{"formula": "Pd4Cu4Au3", "sg": "Immm", "xc": "DFT (r2SCAN)", "unscreened plasma energy of free electrons [eV]": 6.19, "least unscreened plasma energy over polarisations [eV]": 5.44, "plasmonic quality −ε1/ε2 at 633 nm": 0.60, "sunlight absorbed by an opaque piece [%]": 33, "daylight through a 10 nm film [%]": 31, "width of hyperbolic range [eV]": 0.00}
{"formula": "HfZrRh", "sg": "P4/nmm", "xc": "DFT (r2SCAN)", "states at the Fermi level [per eV per atom]": 0.69}
{"formula": "SrCuNpSe4", "sg": "P21/m", "xc": "DFT (r2SCAN)", "magnetisation [T]": 0.23, "spin polarisation at Fermi level [%]": 79}
{"formula": "ErYNCl3", "sg": "C2/m", "xc": "r2SCAN+rVV10", "remark": "4f levels left out", "theoretical band gap [eV]": 2.37}
{"formula": "Sc4NiAl12", "sg": "Im-3m", "xc": "DFT (r2SCAN)", "colour CIELAB (L*)": 82, "colour CIELAB (a*)": -1, "colour CIELAB (b*)": 3, "colour CIELAB (C*)": 3}
{"formula": "La2AsTe", "sg": "R-3m", "xc": "r2SCAN+rVV10", "colour CIELAB (L*)": 59, "colour CIELAB (a*)": -6, "colour CIELAB (b*)": -3, "colour CIELAB (C*)": 7}
{"formula": "NiIr2InB", "sg": "P4/mmm", "xc": "DFT (r2SCAN)", "energy of formation [eV/atom]": -0.20}
{"formula": "Mg5Bi", "sg": "Pmmn", "xc": "DFT (r2SCAN)", "elastic constant (C44) [GPa]": 12.2, "elastic constant (C55) [GPa]": 20.6, "elastic constant (C66) [GPa]": 21.6}
{"formula": "CaIrO3", "sg": "Pnma", "xc": "DFT (r2SCAN)", "bulk over shear modulus": 2.72, "longitudinal sound speed [km/s]": 5.96, "transverse sound speed [km/s]": 2.96, "mean sound speed [km/s]": 3.32, "Debye temperature [K]": 439, "minimum lattice thermal conductivity [W/(m K)]": 1.3, "expt.": "CaIrO3 (Cmcm): Debye temperature 433 K (polycrystal, calorimetric, Cp/T against T^2 below 14 K)"}
{"formula": "CaSn2F6", "sg": "C2/c", "xc": "r2SCAN shifted to the HSE06 gap", "refractive index at 589 nm (at 24° from a)": 1.79, "refractive index at 589 nm (along b)": 1.82, "refractive index at 589 nm (at 11° from c)": 1.89}
{"formula": "K2CeAs2O6", "sg": "P-3m1", "xc": "DFT (r2SCAN)", "quadrupole coupling size (O) [MHz]": 5.75, "highest NQR line (O) [MHz]": 1.72}
{"formula": "Sc2MgZnGa2", "sg": "P-6m2", "xc": "DFT (r2SCAN)", "interband ε2 (0.5 eV)": 36, "interband ε2 (0.75 eV)": 45, "interband ε2 (1 eV)": 38, "interband ε2 (1.25 eV)": 24, "interband ε2 (1.5 eV)": 21, "interband ε2 (2 eV)": 16}